We ran HSE06 on orthorhombic CsCdI₃ (No. 22) and found that its magnetic moment is 0.00 μB/atom.
We ran r²SCAN+U on rhombohedral GaCrO₃ (No. 161) and found that its magnetic moment is 0.60 μB/atom.
We ran r²SCAN+D4 on monoclinic P₂Te₃ (No. 8) and found that its magnetic moment is 0.00 μB/atom.
We ran r²SCAN+rVV10 on GdPtBi (F-43m) and found that its magnetic moment is 0.00 μB/atom. Experiment gives it a saturation moment per atom of 2.167 μB (single crystal, in a saturating field, 1.4 K, high-field magnetisation).
We ran PBE on tetragonal Cs₂AuSn₂ (No. 82) and found that its magnetic moment is 0.00 μB/atom.
We ran r2SCAN on trigonal Ti₃Cu₂As₄ (No. 164) and found that its magnetic moment is 0.00 μB/atom.
We ran r2SCAN on tetragonal ZrOSe (No. 129) and found that its magnetic moment is 0.00 μB/atom.
We ran r2SCAN on KYb(CO3)2 (C2/c) (remark: the magnetic order is undecided) and found that its magnetic moment is 0.10 μB/atom.